| Crystal | Symmetry | measured | Theory | Remark | Result |
|---|---|---|---|---|---|
| monoclinic TaCl3 | C2/m, no. 12 | TaCl3 (Fd-3m): volume 41.17 Å³/atom (diffraction) | rVV10 | - | volume 23.4 Å³/atom |
| monoclinic NbF5 | C2/m, no. 12 | - | PBE0 | it relaxed far from the starting structure | theoretical band gap 8.00 eV |
| hcp Ru | P63/mmc | volume 13.57 Å³/atom (diffraction) | r2SCAN0 | - | volume 13.1 Å³/atom |
| orthorhombic Cr3B4 | Immm, no. 71 | - | B3LYP | in its own antiferromagnetic order | net moment 0.00 μB/atom |
| alpha-BiB3O6 | - | - | r2SCAN, corrected for spin-orbit coupling | - | energy of formation -2.25 eV/atom |
| D022 VAl3 | - | - | vdW-DF2 | - | net moment 0.00 μB/atom |
| Heusler Ru2MnSi | Fm-3m | a = 5.887 Å (L21, 298 K) | HSE06+D3 | - | lattice constant a 5.820 Å |
| monoclinic CuF2 | P21/c, no. 14 | a = 3.302, b = 4.56, c = 5.352 Å (295 K, powder X-ray diffraction, on the paper's own axes) | LAK | - | lattice constant a 3.357 Å; lattice constant b 4.566 Å; lattice constant c 5.348 Å; cell angle β 120.88 degrees |
| delafossite CuInO2 | R-3m | - | r²SCAN | the highest of several in any direction | LO phonon at Γ 715 cm⁻¹ |
| rock-salt CsF | Fm-3m, no. 225 | a = 6.02 Å (NaCl structure, 293 K) | PBE0 | - | lattice constant a 6.066 Å |
| L12 Pd3Sn | - | a = 3.974 Å (polycrystal, powder XRD) | PBE0 | - | lattice constant a 3.997 Å |
| rock-salt CaS | Fm-3m | highest zone-centre phonon 232 cm⁻¹ (infrared spectroscopy) | LAK | without LO-TO splitting | top optical phonon 227 cm-1 |